AlSb2Te2BrCl4 (C2/c): theory against experiment

Volume. Calculations give 28.9 Å³/atom with r²SCAN+rVV10. In the lab it is 28.50 Å³/atom (100 K, diffraction).